Within PBEsol, Ta3NbN4 [C2/c] is found to have an energy of formation of -1.30 eV per atom. Within PBEsol, Li3PS4 [I-42m] (+2% uniaxial strain along [110], other dimensions held) is found to have a mean distance to the nearest neighbour of 2.202 Å, a shortest distance from P to its first shell of neighbours of 2.056 Å and a longest distance from P to its first shell of neighbours of 2.058 Å. Within PBEsol, AgInBr2 [R3m, no. 160] (external pressure of 3 GPa) is found to have a volume of 27.9 Å³ per atom. Within CHGNet 0.3.0 (machine-learned potential), ZrSi3O8 [Fmm2, no. 42] is found to have a volume of 20.9 Å³ per atom. Within r2SCAN, LiRbS [P6_3/mmc, no. 194] is found to have a shear modulus (Hill average) of 19.55 GPa, a Young's modulus (Hill average) of 47.46 GPa, an elastic constant C11 of 58.58 GPa, an elastic constant C12 of 15.07 GPa and an elastic constant C13 of 14.19 GPa. Within BLYP, a sheet of VCl3 (+1.2% biaxial strain in its plane) is found to have a net moment of 0.50 μB per atom. Experimentally, AuZn (Pm-3m) has a bulk modulus of 131.5 GPa (single crystal, from measured elastic constants). B2 AuZn [Pm-3m] was studied in PBE, where its bulk modulus equals 119 GPa. ZrHfSe4 [Cmmm, no. 65] was studied in SCAN, where its energy relative to the P-4m2 structure equals -173.5 meV/atom.